* rock-salt BaO in Fm-3m, (110) surface, 11.7 Å film: DFT-PBEsol E$_{vac}$ − E$_{CBM}$ 1.0 eV [expt.: BaO (Fm-3m): electron affinity 0.6 eV (approximate, oxide cathode, photoemission and absorption thresholds)]
* GeSb$_{2}$Te$_{4}$ in R3m, freestanding sheet, 1L: optB88-vdW (remark: doubtful) E$_{vac}$ − E$_{CBM}$ 4.9 eV
* zinc-blende Si$_{0.5}$Ge$_{0.5}$, (110) surface plane, H-capped slab of thickness 7.9 Å: HSEsol E$_{vac}$ − E$_{CBM}$ 3.2 eV
* ordered InP$_{0.5}$Sb$_{0.5}$ in P3m1, (11-20) surface plane, d$_{slab}$ = 8.9 Å: DFT-PBE E$_{vac}$ − E$_{CBM}$ 4.0 eV
* GeSiN$_{2}$O, thin film exposing the (100) face, roughly 10 angstroms thick, using the ordered phase's crystallographic axes: DFT-PBEsol E$_{vac}$ − E$_{CBM}$ 3.9 eV
* rock-salt SrS, (110) surface plane, d$_{slab}$ = 8.6 Å: PBE0@PBE E$_{vac}$ − E$_{CBM}$ 1.4 eV
* monoclinic ZrO2 in P21/c, (001) surface, 5.2 Å film: DFT-PBE E$_{vac}$ − E$_{CBM}$ 3.1 eV [expt.: ZrO2 (phase not stated): electron affinity 2.5 eV]
* diamond cubic Si in Fd-3m, (111) surface plane, H-capped slab of thickness 12.6 Å: DFT-PBEsol E$_{vac}$ − E$_{CBM}$ 3.9 eV
* B1 AlN, (110) surface plane, d$_{slab}$ = 12.9 Å: DFT-PBE E$_{vac}$ − E$_{CBM}$ 3.4 eV [expt.: AlN (wurtzite, P63mc): electron affinity 1.9 eV (298 K)]
* Ge$_{2}$Sb$_{4}$SeTe$_{7}$ in Cm, freestanding sheet, 1L: HSE06@PBE (remark: doubtful) E$_{vac}$ − E$_{CBM}$ 4.7 eV
* GaAlS$_{3}$ in Cc, (010) surface plane, d$_{slab}$ = 12.8 Å: DFT-PBEsol E$_{vac}$ − E$_{CBM}$ 4.3 eV
* ordered Hg$_{0.8}$Zn$_{0.2}$Te in R3m, (11-20) surface plane, d$_{slab}$ = 6.8 Å: DFT-PBEsol E$_{vac}$ − E$_{CBM}$ 4.1 eV
* Ge$_{2}$N$_{2}$O in Imm2, (110) surface plane, d$_{slab}$ = 5.9 Å: PBEsol+D3 E$_{vac}$ − E$_{CBM}$ 4.8 eV
* BP, thin film exposing the (110) face, film thickness ~8 Å: DFT-r2SCAN E$_{vac}$ − E$_{CBM}$ 5.1 eV
* MoS2, neutral S-on-Mo antisite in a sheet, 36-atom cell: DFT-PBE E$_{vac}$ − E$_{CBM}$ 5.0 eV
* SnO in Pmn2$_{1}$, freestanding sheet, 4-layer slab: PBE+D3(BJ) E$_{vac}$ − E$_{CBM}$ 3.4 eV [expt.: SnO (P4/nmm): electron affinity 3.8 eV (printed film about 4 nm thick, UPS)]
* Zn$_{3}$S$_{2}$Se in Imm2, (010) surface plane, d$_{slab}$ = 5.8 Å: HSE06@PBE E$_{vac}$ − E$_{CBM}$ 3.3 eV
* ZnSiN$_{2}$ in P3m1, (11-20) surface plane, d$_{slab}$ = 4.6 Å: optB88-vdW E$_{vac}$ − E$_{CBM}$ 4.7 eV
* Bi$_{2}$SbAsSeTe$_{5}$ in Pm, freestanding sheet, 2-layer slab: PBE+D3(BJ) (remark: doubtful) E$_{vac}$ − E$_{CBM}$ 4.5 eV
* Janus SnSSe in P3m1, sheet, 2 layers: HSE06@PBE (remark: doubtful) E$_{vac}$ − E$_{CBM}$ 5.4 eV
* alpha-GeSe, freestanding sheet, 4-layer slab: rVV10 E$_{vac}$ − E$_{CBM}$ 3.9 eV [expt.: GeSe (Pnma): electron affinity 4.27 eV (ionisation energy less the band gap)]
* InBi, thin film exposing the (110) face, approximately 10 Å thick, with As on the outermost Bi sites: DFT-HSE06 E$_{vac}$ − E$_{CBM}$ 4.4 eV
* PbMgO2 in P4/nmm, (100) surface, 6.4 Å film: DFT-PBE E$_{vac}$ − E$_{CBM}$ 3.4 eV
* CdBeSeTe in P3m1, (11-20) surface plane, d$_{slab}$ = 12.5 Å: DFT (LDA) E$_{vac}$ − E$_{CBM}$ 4.3 eV
* Te$_{5}$Se in C2, (100) surface plane, d$_{slab}$ = 5.9 Å: DFT-PBEsol E$_{vac}$ − E$_{CBM}$ 5.0 eV
* CO2 in P3221, (0001) surface, 4.6 Å film: DFT-PBE E$_{vac}$ − E$_{CBM}$ 3.8 eV
* Li$_{2}$PbGeS$_{4}$ in I-42m, (100) surface plane, d$_{slab}$ = 16.2 Å: LAK E$_{vac}$ − E$_{CBM}$ 4.3 eV
* Be3CdS3Se in R3m, (11-20) surface, 7.2 Å film: DFT-PBEsol E$_{vac}$ − E$_{CBM}$ 3.4 eV
* MgCd2C3N6 in C2/m, (010) surface, 15.5 Å film: DFT-r2SCAN E$_{vac}$ − E$_{CBM}$ 2.4 eV
* α-KHF$_{2}$, (100) surface plane, d$_{slab}$ = 8.4 Å: DFT (LDA) E$_{vac}$ − E$_{CBM}$ 1.7 eV
* InGaAsSb in P3m1, (11-20) surface, 6.6 Å film: DFT-PBE E$_{vac}$ − E$_{CBM}$ 4.4 eV
* PbSnSeTe in R3m, (11-20) surface plane, d$_{slab}$ = 6.6 Å: HSEsol E$_{vac}$ − E$_{CBM}$ 4.0 eV